Calculated properties

Formula  Space group  Case  expt.  Functional  Remark  Result
hafnium zirconium sulfide HfZrS₄  P2/m  -  -  PBE+D3(BJ)  doubtful  average high-frequency dielectric constant 9.626; directionally averaged long-wavelength refractive index 3.103
4H-tin(IV) sulfide  P6₃mc  +1.6% (0001) biaxial strain, out-of-plane dimension fixed  unstrained SnS2 (P-3m1): electronic permittivity = 7.6 (in the basal plane)  r²SCAN+D3(BJ)  -  average high-frequency dielectric constant 7.114
spinel Y₂CdS₄  Fd3̄m  1.5 GPa  -  DFT-PBEsol  doubtful  average high-frequency dielectric constant 6.512; directionally averaged long-wavelength refractive index 2.552
Mg3P2  Pn-3m  -  -  DFT-PBEsol  doubtful  average high-frequency dielectric constant 8.206; directionally averaged long-wavelength refractive index 2.865
Ba3SrTe4  Pm-3m  +2% uniaxial strain along [110]  -  revPBE+D3(BJ)  -  average high-frequency dielectric constant 6.008; directionally averaged long-wavelength refractive index 2.451
yttrium scandium gallium nitride YScGaN₃  P3m1  -  -  DFT-PBEsol  -  average high-frequency dielectric constant 9.863
Ga3InN4  Cm  -  -  DFT-PBE  doubtful  average high-frequency dielectric constant 6.910; directionally averaged long-wavelength refractive index 2.629
SnGeO₄  Cmmm  -  -  DFT-PBEsol  doubtful  average high-frequency dielectric constant 4.663
sodium zinc phosphide NaZnP  P4/nmm  uniaxially strained by +1.5% along [001]  -  DFT-PBEsol  doubtful  average high-frequency dielectric constant 9.659
potassium tantalum niobium oxide K₂TaNbO₆  Fm3̄m  -  KTa0.5Nb0.5O3 (alloy): refractive index = 2.275 (film, at 488 nm)  DFT-PBEsol  -  average high-frequency dielectric constant 5.930; directionally averaged long-wavelength refractive index 2.435; birefringence (n_e − n_o) 0.000
GeSiO₄  Cmmm  same cell size and shape as TiSiO₄  -  DFT-PBEsol  -  average high-frequency dielectric constant 4.030; directionally averaged long-wavelength refractive index 2.008
cubic STO  Pm3̄m  +1% isotropic strain within the (001) plane  unstrained SrTiO3 (cubic perovskite, Pm-3m): electronic permittivity = 5.1 (single crystal, ellipsometry)  DFT-PBE  -  average high-frequency dielectric constant 6.239